Q: What does r²SCAN give for Li6Mg3Zn (P21/m)?
A: The calculated band gap is 0.00 eV.

Task: estimate the r²SCAN result for CoRhPd₂As₂ (P4̄m2).
Answer: calculated band gap 0.00 eV

Task: estimate the r²SCAN result for Ta₂VSe₄ (C2/m).
Answer: calculated band gap 0.00 eV

Q: What does HSE06 give for C₁₃H₈N₄O (P1̄)?
A: The calculated band gap is 4.22 eV.

Task: estimate the r²SCAN result for V₃Ir₅ (Amm2).
Answer: calculated band gap 0.00 eV

Q: What does HSE06 give for RbYS2 (R-3m)?
A: The calculated band gap is 3.26 eV.
Measurements on RbYS2 (R-3m) find a band gap of 4.04 eV (doped, band edge in photoluminescence excitation).

Task: estimate the HSE06 result for Ba₂IrSnN (P4/mmm).
Answer: calculated band gap 0.00 eV

Q: What does r²SCAN give for Cs₂CO₃ (P2₁/c)?
A: The calculated band gap is 3.99 eV.